[SCAN] rhombohedral NaAcPo2 (11-20) surface (space group R-3m), film thickness 9.6 Å (remark: doubtful: it includes the strain energy of another functional's geometry): E_surf = 0.53 J/m^2
[SevenNet-l3i5+D3(BJ) (machine-learned potential)] Ca2ZnO3 (space group Cmc21) (remark: without LO-TO splitting): highest phonon wavenumber at q = 0 (without LO–TO splitting) = 523 cm⁻¹
[r2SCAN] rhombohedral Zr6Ti12O (space group R-3m): a-axis lattice constant = 9.167 angstrom, cell parameter along the c axis = 14.49 angstrom, density = 5.373 g/cm^3, avg. NN distance rNN = 2.607 angstrom, shortest interatomic distance = 2.090 angstrom
[OFR2] trigonal Zr3Ta3Al2C4 (space group P3m1), neutral aluminum antisite on the tantalum site (site 2 of 3), 36-atom supercell: electronic DOS in a window of about ±0.4 eV centered on the Fermi energy = 0.329 states/eV per atom
[PBEsol] monoclinic BaAl2O4 (space group P2_1/m): photon energy at which the absorption coefficient reaches 10 μm⁻¹ = 4.879 eV, optical reflectance for 589 nm light = 10.80 %, index of refraction at 589 nm = 1.979, k (589 nm) = 0.000, index of refraction at 193 nm = 2.357, k (193 nm) = 0.349 [measured: BaAl2O4 (P63): refractive index = 1.683 (at 589 nm)]
[r2SCAN-L] rhombohedral Sc4Ag2CuAl (space group R-3m), neutral silver antisite on the scandium site (8-fold site), 32-atom supercell: electronic DOS in a window of about ±0.4 eV centered on the Fermi energy = 0.820 states/eV per atom
[GAM] rhombohedral ScInMn2O6 (space group R3), gallium incorporated on the indium sublattice, site fraction 1/4: total spin magnetic moment of the cell = 32 μB, highest spin moment of any atom = 4.251 μB
[HSE06] tetragonal Ba3CaMg2 (space group P4/mmm), neutral barium vacancy (8-fold site), 24-atom cell, chemical potentials of the pure elements (remark: doubtful: it includes the strain energy of another functional's geometry): E_f = 1.65 eV
[EV93] rhombohedral Zr2IrCo3 (space group R-3m), neutral iridium vacancy, 24-atom supercell: electronic DOS in a window of about ±0.4 eV centered on the Fermi energy = 1.234 states/eV per atom, spin polarisation in the vicinity of the Fermi level = -25.95 %, total spin magnetic moment of the cell = 7.652 μB, highest spin moment of any atom = 0.967 μB
[AM05] rhombohedral CaPd4Ga2Al (space group R-3m): electronic DOS in a window of about ±0.2 eV centered on the Fermi energy = 0.391 states/eV per atom
[SevenNet-0 (machine-learned potential)] trigonal Mn2Ga2Si (space group P-3m1): G_VRH = 25.46 GPa, Young's modulus E in the Hill approximation = 69.91 GPa, C11 = 120.1 GPa, C12 = 79.53 GPa, C13 = 65.64 GPa, C33 = 167.8 GPa
[HSE06] La3V2N6 (space group I4/mmm), (101) surface, 11.4 Å film: WF = 2.87 eV
[MACE-MPA-0+D3(BJ) (machine-learned potential)] monoclinic Ca4Al3GaO10 (space group Cm): bulk modulus B = 146 GPa
[LDA] triclinic Sn2Si5 (space group P1), phosphorus incorporated on the silicon sublattice (site 7 of 10), site fraction 1/20: electronic DOS in a window of about ±0.4 eV centered on the Fermi energy = 0.208 states/eV per atom
[r2SCAN+D3(BJ)-ATM] CdHgTe2 (space group I-42d), (110) surface, 6.9 Å film: E_surf = 0.31 J/m^2
[HSE06] hexagonal Hg3AsS4Br (space group P6_3mc), gold incorporated on the mercury sublattice, site fraction 1/12: calculated largest Eg near the Fermi energy = 2.037 eV, calculated HOMO-LUMO gap = 0.000 eV [measured: undoped Hg3AsS4Br (P63mc): band gap = 2.43 eV (optical absorption)]
[AM05] monoclinic Pd3Au7 (space group C2/m) (remark: doubtful: it includes the strain energy of another functional's geometry): formation enthalpy = -0.08 eV per atom
[HISS+SOC] SrZnGa (space group P63/mmc), (11-20) surface, 4.5 Å film (remark: doubtful): electronic DOS in a window of about ±0.2 eV centered on the Fermi energy = 0.758 states/eV per atom
[HSE06] tetragonal Rh2CoSb (100) surface, film thickness 7.9 Å: calculated band-gap energy = 0.00 eV
[r2SCAN+rVV10+SOC] monoclinic AsP3 (space group Cm), antimony incorporated on the arsenic sublattice, site fraction 1/12: ΔE_sub = 0.34 eV
[r2SCAN] orthorhombic BaRh2In5 (space group Immm): electronic DOS in a window of about ±0.2 eV centered on the Fermi energy = 0.487 states/eV per atom
[r2SCAN] hexagonal Hf2Co12P7 (space group P-6), neutral cobalt vacancy (site 4 of 4), 42-atom supercell: electronic DOS in a window of about ±0.4 eV centered on the Fermi energy = 0.444 states/eV per atom, spin polarisation in the vicinity of the Fermi level = 7.25 %, total spin magnetic moment of the cell = 10.6 μB, highest spin moment of any atom = 1.300 μB
[PBEsol] tetragonal ZrTaCoSi2 (100) surface (space group I-4m2), film thickness 5.7 Å: WF = 4.30 eV
[r2SCAN+D4] orthorhombic Sr4O2TeSe (space group Amm2): harmonic mean of the directional hole effective masses = 0.491 m_0
[r2SCAN] monoclinic Ga6Al2P3As5 (space group Pm), neutral aluminum antisite on the phosphorus site (site 1 of 3), 32-atom supercell (remark: doubtful: the moment doesn't fit the electron count, so bands are partly filled on this k-mesh): total spin magnetic moment of the cell = 0.593 μB, highest spin moment of any atom = 0.087 μB
[HSE06] monoclinic ZnInGa (space group C2/m) (remark: doubtful: it includes the strain energy of another functional's geometry): formation enthalpy = 0.06 eV per atom
[r2SCAN] rhombohedral Li2PbMnCl6 (space group R-3): conduction-band effective mass = 1.15 m_0
[LDA] Heusler Co2FeSi, aluminum incorporated on the cobalt sublattice, site fraction 1/16: electronic DOS in a window of about ±0.4 eV centered on the Fermi energy = 1.224 states/eV per atom, spin polarisation in the vicinity of the Fermi level = -64.80 %, total spin magnetic moment of the cell = 36.35 μB, highest spin moment of any atom = 2.486 μB
[LDA] full-Heusler Co2FeAl, germanium incorporated on the iron sublattice, site fraction 1/8: electronic DOS in a window of about ±0.4 eV centered on the Fermi energy = 0.694 states/eV per atom, spin polarisation in the vicinity of the Fermi level = -30.97 %, total spin magnetic moment of the cell = 35.26 μB, highest spin moment of any atom = 2.646 μB
[HSE03] trigonal In3GaAs4 (space group P3m1), tin incorporated on the gallium sublattice, site fraction 1/4 (remark: doubtful): total spin magnetic moment of the cell = 0.000 μB, highest spin moment of any atom = 0.000 μB
[PBEsol] monoclinic Ga2AlAsSb2 (space group Pm), neutral gallium vacancy (site 4 of 4), 24-atom cell, chemical potentials of the pure elements (remark: doubtful): E_f = 2.15 eV
[HSE03] orthorhombic GaVO4 (110) surface (space group Cmcm), film thickness 4.6 Å: ionization potential (IP) = 9.35 eV